compound & symmetry & functional & V/N [Å3/atom] & measured \\
\hline
hexagonal MoRe$_{4}$N$_{3}$ & P6$_{3}$/mmc & r2SCAN meta-GGA & 11.0 & - \\
orthorhombic NaTaO$_{3}$ & Pnma & r2SCAN meta-GGA & 11.7 & volume = 11.74 Å³/atom (diffraction) \\
tetragonal Ag$_{2}$AuGe$_{5}$P$_{6}$ & I$\bar{4}$2m & r²SCAN+rVV10 & 19.5 & - \\
trigonal CaCuOI$_{2}$ & P$\bar{3}$m1 & r²SCAN+rVV10 & 25.3 & - \\
rhombohedral MgGa$_{2}$SiN$_{4}$ & R$\bar{3}$ & r2SCAN meta-GGA & 16.3 & - \\
rhombohedral Mo$_{4}$Si$_{2}$P$_{7}$ & R3m & optB88-vdW & 16.8 & - \\
Ag2SiO3 & P21/c & r2SCAN meta-GGA & 13.6 & Ag2SiO3 (P212121): volume = 13.35 Å³/atom (diffraction) \\
monoclinic Cu$_{2}$Ta$_{4}$O$_{11}$ & P2$_{1}$/c & r²SCAN+U & 12.3 & - \\
orthorhombic Rb$_{4}$PbTiO$_{6}$ & Amm2 & r²SCAN+U & 19.0 & - \\
trigonal TiV$_{2}$C$_{3}$ & P$\bar{3}$m1 & r2SCAN meta-GGA & 9.3 & - \\
CsMoBr4 & P21/c & r2SCAN meta-GGA & 35.2 & - \\
chalcopyrite CuAlS$_{2}$ & - & SCAN & 18.2 & volume = 18.38 Å³/atom (diffraction) \\
orthorhombic VMnCo$_{4}$Ge$_{2}$ & Amm2 & r2SCAN meta-GGA & 11.8 & - \\
monoclinic HfW$_{2}$O$_{8}$ & C2/c & r²SCANh & 13.0 & - \\
tetragonal Ba$_{3}$LaIr & P4/mmm & r2SCAN meta-GGA & 47.0 & - \\
tetragonal ZnAlBS$_{4}$ & I$\bar{4}$ & r2SCAN meta-GGA & 18.7 & - \\
4H-SnSe2 & P63mc & r²SCAN+rVV10 & 26.3 & SnSe2 (P-3m1): volume = 25.73 Å³/atom (diffraction) \\
half-Heusler LiCdSb & - & r²SCAN+rVV10 & 24.5 & - \\
tetragonal AgBeAuGeTe$_{4}$ & I$\bar{4}$ & HSE06+D3 & 26.8 & - \\
triclinic Ga$_{3}$OCl$_{5}$ & P$\bar{1}$ & r²SCAN+rVV10 & 24.8 & - \\
rhombohedral Cs$_{3}$WMoN$_{5}$ & R3c & HSE06 hybrid DFT & 23.6 & - \\
orthorhombic La$_{3}$AgIn$_{2}$Se$_{8}$ & Pmc2$_{1}$ & r2SCAN meta-GGA & 26.4 & - \\
rhombohedral Re$_{2}$Os & R3m & vdW-DF-cx & 14.4 & - \\
zinc blende BeS & - & HSE06 hybrid DFT & 14.3 & - \\
rhombohedral MoO$_{2}$F$_{2}$ & R32 & r2SCAN meta-GGA & 17.0 & - \\
hexagonal Re$_{6}$RuOs & P$\bar{6}$m2 & HSE06 hybrid DFT & 14.3 & - \\
tetragonal Al$_{2}$GeO$_{5}$ & I4$_{1}$/amd & HSE06 hybrid DFT & 10.7 & - \\
trigonal CsSnBi & P3m1 & r²SCAN+rVV10 & 42.5 & - \\
trigonal Ti$_{4}$Si$_{2}$N$_{7}$ & P$\bar{3}$m1 & GGA-PBEsol & 9.9 & - \\
ZnPo & F-43m & r2SCAN meta-GGA & 31.6 & volume = 31.39 Å³/atom (diffraction) \\
cubic CF$_{4}$ & I$\bar{4}$3m & r²SCAN+rVV10 & 13.2 & CF4 (C2/c): volume = 13.28 Å³/atom (diffraction) \\
Mn2Al2HfON4 & R3m & r2SCAN meta-GGA & 11.6 & - \\